formula	space group	system	theory	remark	result	experimental value
Rh2CoAl3	P4/mmm, No. 123	-	HISS	-	density of states within about 0.2 eV of the Fermi level 0.160 states/eV per atom; spin polarisation near the Fermi level 27.24 %; largest spin moment on one atom 1.391 μB	-
V4N3	I4/mmm, No. 139	on the lattice of Nb4N3	r2SCAN meta-GGA	-	density of states within about 0.2 eV of the Fermi level 0.945 states/eV per atom	-
metallic lead	Fm-3m, No. 225	-	r2SCAN meta-GGA	-	density of states within about 0.2 eV of the Fermi level 0.488 states/eV per atom; mean Fermi velocity 14.53 10⁵ m/s; shear modulus (Hill average) 11.54 GPa; Young's modulus (Hill average) 31.85 GPa; elastic constant C11 52.67 GPa; elastic constant C12 40.35 GPa	shear modulus = 5.4 GPa (approximate), Young's modulus = 16 GPa, C11 = 49.53 GPa (single crystal, 300 K), C12 = 42 GPa (cubic, single crystal, 298 K, adiabatic)
CaZn2Ga4	I4/mmm, No. 139	-	BEEF-vdW	-	density of states within about 0.2 eV of the Fermi level 0.311 states/eV per atom	-
LaHf2CoIr	Cmcm, No. 63	-	BLYP	-	density of states within about 0.2 eV of the Fermi level 0.808 states/eV per atom	-
CdSnSe	P3m1, No. 156	-	r2SCAN+SOC	-	density of states within about 0.2 eV of the Fermi level 0.322 states/eV per atom; mean Fermi velocity 7.537 10⁵ m/s	-
RbTcF6	Fm-3m, No. 225	+3% biaxial strain in the (110) plane, other dimensions held	r2SCAN meta-GGA	doubtful: the average over energy may be far from the value at the Fermi level itself, and can even change the other way	density of states within about 0.2 eV of the Fermi level 2.086 states/eV per atom	-
TaCuGe	P63/mmc, No. 194	-	SOGGA	-	density of states within about 0.2 eV of the Fermi level 0.675 states/eV per atom	-
Fe5Al4Si	P4/mmm	-3% biaxial strain in the (110) plane	optB86b-vdW	-	density of states within about 0.2 eV of the Fermi level 0.999 states/eV per atom; spin polarisation near the Fermi level -42.84 %; largest spin moment on one atom 0.671 μB	-
VSe	P63/mmc	-	LDA+SOC	not the ground state	density of states within about 0.2 eV of the Fermi level 1.237 states/eV per atom; largest spin moment on one atom 2.052 μB; largest orbital moment on one atom, in size 0.044 μB	-
In8SnPb	C2/m, No. 12	-2.4% biaxial strain in the (010) plane, other dimensions held	vdW-DF	-	density of states within about 0.2 eV of the Fermi level 0.419 states/eV per atom	-
ZrFe2Si2	I4/mmm	on the lattice of GdFe2Si2	PBEsol+SOC	-	density of states within about 0.2 eV of the Fermi level 0.767 states/eV per atom	-